The (0001) surface of hcp Ag (4.7 Å film) was studied in WC+SOC, where its computed bandgap equals 0.00 eV. Experimentally, bulk Ag (Fm-3m) has a band gap of 0 eV (a metal, no gap). A neutral Te monovacancy (next to 3 Sb) in a sheet of SbInSeTe₂ (35-atom cell) was studied in HSE06 (remark: doubtful), where its ionization potential (IP) equals 4.81 eV. hexagonal CrTaC₂ in P6̄, No. 174 was studied in r2SCAN+rVV10, where its ΔH_f equals 0.16 eV atom⁻¹. A neutral Nb monovacancy in hexagonal ZrNbN₂ in P6̄m2, No. 187 (36-atom cell) was studied in r²SCAN, where its density of states within about 0.4 eV of the Fermi energy equals 0.353 states/eV per atom. SbI3Cl8 in P-1 was studied in PBE+D3(BJ), where its cell volume per atom equals 31.7 Å3/atom. As measured, SbI3Cl8 (P-1) has a volume of 31.29 Å³/atom (diffraction). Within r²SCAN, orthorhombic TaNbAsP in Imm2, No. 44 is found to have a unit-cell parameter a of 3.365 Å, a b of 3.413 Å and a lattice parameter c of 11.59 Å. An Al atom occupying a Si lattice site (next to 4 Si) in trigonal SiSn in P3m1, No. 156 (1 in 12) was studied in PBEsol, where its unit-cell parameter a equals 4.203 Å, its lattice parameter c equals 10.56 Å, its mean dopant-site bond length (CN = 4) equals 2.516 Å and its per-atom volume change ΔV/V_0 equals 0.708 %. Within PBEsol, the (001) surface of rock-salt MgSe in Fm-3m (13.6 Å film) is found to have a specific surface energy of 0.41 J/m2. The (100) surface of orthorhombic Ga₂AlP₃ in Imm2, No. 44 (7.7 Å film) was studied in PBEsol, where its CBM depth below vacuum equals 4.32 eV. The (0001) surface of A-type Sc₂O₃ (16.6 Å film) was studied in PBEsol, where its ionization potential (IP) equals 6.95 eV. Within LDA, trigonal SnSi₂Ge₃ in P3m1, No. 156 is found to have a unit-cell parameter a of 4.017 Å and a lattice parameter c of 9.863 Å. Within PBEsol, a Si atom occupying an In lattice site in cubic InN (1 in 16) is found to have a unit-cell parameter a of 4.941 Å, a mean dopant-site bond length (CN = 4) of 1.800 Å and a per-atom volume change ΔV/V_0 of -2.855 %.